## MnPtCo3Ni3 (space group Amm2)
DFT (r2SCAN) results
computed band gap: 0.00 eV

## InS3Si (space group #162), +3% [1-100] uniaxial strain, lateral dimensions fixed
r2SCAN+D3(BJ) results
energy relative to the unstrained cell: 7.273 meV/atom
uniaxial stress, positive in tension: 3.509 GPa

## CW (space group #194)
DFT (r2SCAN) results
transverse speed of sound in a polycrystal: 4.047 km/s
elastic Debye temperature: 609.2 K
experiment: CW (P-6m2): transverse speed of sound = 4.4 km/s (ceramic, 98.5% dense, sound velocity measurement); CW (hexagonal, P-6m2): Debye temperature = 493 K (calorimetric, computed per mole of metal atoms, not per mole of all atoms, low-temperature specific heat)

## Ge2RuTa5 (space group #115)
r2SCAN+D3(BJ)-ATM results
density of states within about 0.2 eV of the Fermi level: 0.401 states/eV per atom

## beta-Co, -2% uniaxial deformation along [001]
WC results
computed band gap: 0.00 eV
experiment: unstrained Co (A1, Fm-3m): band gap = 0 eV (metallic, no gap)

## Ge4Lu3Sc (space group #8)
DFT (r2SCAN) results
density of states within about 0.2 eV of the Fermi level: 0.414 states/eV per atom

## Cl3GeH4N (space group #146)
hybrid DFT (HSE06) results
computed band gap: 2.90 eV

## C3Mo2Ta4 (space group #156), fixed Ta4Cr2C3 cell
PET-OMat-S (machine-learned potential) results
shear modulus (Hill average): 143.1 GPa
Young's modulus (Hill average): 375.4 GPa
elastic constant C11: 538.8 GPa
elastic constant C12: 189.6 GPa
elastic constant C13: 240.4 GPa
elastic constant C33: 582.6 GPa

## Hf2Se7TeZr2 (space group #8)
TM results
computed band gap: 0.00 eV

## V4ZnC2As (space group P-6m2)
PBEsol+DMFT results
largest lasting moment of a d shell in the paramagnet: 0.145 μB
largest instantaneous moment of a d shell: 1.814 μB
mass enhancement of the quasiparticles: 1.217

## CN2Zn (space group #194)
PET-OMat-S (machine-learned potential) results
bulk modulus: 100 GPa

## B-Ta2O5 (space group C2/c), +2% biaxial strain in the (100) plane, other dimensions held
BEEF-vdW results
computed smallest direct gap: 3.275 eV
experiment: unstrained Ta2O5 (Amm2): band gap = 4.0 eV (powder, diffuse reflectance)